First-principles data

| crystal | space group | case | functional | remark | result | expt. |
|---|---|---|---|---|---|---|
| CuPt5Si | P4/mmm, no. 123 | - | PET-OMat-S (machine-learned potential) | - | K_0 212 GPa | - |
| Li6TaBiO8 | Fmm2 | - | M06-HF | - | calculated smallest direct gap 10.20 eV | - |
| C2H6Cl5TaTe | Cmc21, no. 36 | - | HSE06+D3 | - | calculated E_g 2.8 eV | - |
| ordered In0.5Al1.5NSb | Cmm2, no. 35 | - | BEEF-vdW | - | spectral reflectance at 589 nm 45.72 %; n at 589 nm 2.832; absorption index k at 589 nm 2.487; n at 193 nm 1.183; absorption index k at 193 nm 2.106 | - |
| Ag3Pt3Ru2 | Pmm2, no. 25 | - | SevenNet-l3i5 (machine-learned potential) | - | G_H 44.05 GPa; E_VRH 121.9 GPa; ν (Hill average) 0.384; longitudinal wave velocity of the polycrystalline aggregate 4.022 km/s; transverse elastic wave velocity in the polycrystal 1.746 km/s; elastic Debye temperature θ_D 233.2 K | - |
| YAu3B2 | P6/mmm | - | DFT (PBEsol) | - | density of states N(E) averaged over approximately E_F ± 0.2 eV 0.535 states/eV per atom; G_H 52.46 GPa; E_VRH 142.4 GPa; C11 215.5 GPa; C12 132.7 GPa; C13 139.4 GPa | - |
| Al3N2As | R32, no. 155 | - | r2SCAN+rVV10 | doubtful | direction-averaged hole mass m_h (harmonic mean) 1.013 m_0 | - |
| MnGeF4 | C2/c, no. 15 | - | DFT (PBEsol) | - | magnetic moment per atom 0.8 μB/atom | - |
| Nb2BaO6 | Pmma, no. 51 | (001) in-plane biaxial strain of -1.2% | hybrid DFT (HSE06) | - | calculated E_g 3.2 eV | unstrained Nb2BaO6 (C2221): band gap = 3.84 eV (powder, diffuse reflectance) |
| SnAg3 | Imm2, no. 44 | - | MACE-MPA-0 (machine-learned potential) | - | average volume per atom 20 Å³ per atom | SnAg3 (Pmmn): volume = 18.49 Å³/atom (diffraction) |
| Mo6W | I4/mmm, no. 139 | - | PBEsol+SOC | doubtful | density of states N(E) averaged over approximately E_F ± 0.2 eV 0.575 states/eV per atom | - |
| UGeSe | I4/mmm, no. 139 | - | DFT (r2SCAN) | doubtful | formation energy from the elements -1.1 eV atom⁻¹ | - |
| Mg6S5Se | R3m, no. 160 | - | DFT (PBEsol) | - | conduction-band effective mass 0.24 m_0 | - |
| C4Cl4S3 | P-1, no. 2 | (001) in-plane biaxial strain of +1.5% | HSE06+D3 | - | longest Cl bond length in the first coordination shell 2.034 Å; ε_zz (z normal to the (001) plane) -0.684 % | - |
| Mn2Zn5Sb | I4mm, no. 107 | - | r2SCAN+rVV10 | not the ground state | magnetic moment per atom 0.0 μB/atom | - |
| Zr2N2Te | P63/mmc | - | SCAN+rVV10 | - | density of states N(E) averaged over approximately E_F ± 0.2 eV 0.095 states/eV per atom | - |
| Hg2MgSSe2 | Cmc21, no. 36 | - | DFT (r2SCAN) | - | elastic Debye temperature θ_D 174.4 K | - |
| C4H4N8 | P21/c | - | HSE06+D3(BJ) | - | conduction-band effective mass 1.58 m_0 | - |
| Ba2GaTaO6 | Fm-3m | - | mTASK | doubtful | direction-averaged hole mass m_h (harmonic mean) 1.332 m_0 | - |
| Sn2Pd2Y | I4/mmm, no. 139 | - | DFT-LDA | - | formation energy from the elements -0.7 eV atom⁻¹ | - |
| NbTaO5 | Pm, no. 6 | at 10 GPa | BLYP | - | calculated smallest direct gap 2.703 eV | - |
| SnO | Cmce, no. 64 | at 4 GPa | HSE06+D3 | - | conduction-band effective mass 0.25 m_0 | - |
| LaNiNb2O7F | P4/mmm | - | MACE-MPA-0 (machine-learned potential) | - | G_H 32.65 GPa; E_VRH 89.78 GPa; C11 208.3 GPa; C12 13.89 GPa; C13 110.5 GPa; C33 264.4 GPa | - |
| AuIn3O6 | P-1, no. 2 | at 2 GPa | DFT (r2SCAN) | - | average volume per atom 12 Å³ per atom | - |
| Rh2USi2 | Fmmm, no. 69 | +2.25% equibiaxial strain in (110), other strain components zero | DFT (PBEsol) | - | magnetic moment per atom 0.0 μB/atom | - |
| RuPd3Co2Si3 | Amm2 | - | DFT (r2SCAN) | - | average volume per atom 13 Å³ per atom | - |
| Br | Cmce, no. 64 | at 1 GPa | rVV10 | doubtful | conduction-band effective mass 1.33 m_0 | - |
| orthorhombic TiCdO3 | Pnma, no. 62 | uniaxially strained by +1.6% along [001] | GW (G₀W₀@PBE) | - | E_onset (α = 10 μm⁻¹) 3.876 eV; spectral reflectance at 589 nm 18.00 %; n at 589 nm 2.474; absorption index k at 589 nm 0.000; n at 193 nm 1.939; absorption index k at 193 nm 1.149 | - |
| SnSe | I4/m, no. 87 | (001) in-plane biaxial strain of +1.6% | DFT (r2SCAN) | doubtful | direction-averaged hole mass m_h (harmonic mean) 0.778 m_0 | unstrained SnSe (orthorhombic, Pnma): hole mass = 0.15 m_e (density-of-states) |
| Al5Gd3O12 | Ia-3d, no. 230 | - | DFT (r2SCAN) | - | average volume per atom 11 Å³ per atom | - |
| Nb2NiS4Se2 | C2/m, no. 12 | - | HISS | - | density of states N(E) averaged over approximately E_F ± 0.2 eV 0.111 states/eV per atom | - |
| NbZrLaO6 | P-31c, no. 163 | - | DD-PBE0 | - | calculated E_g 6.0 eV | - |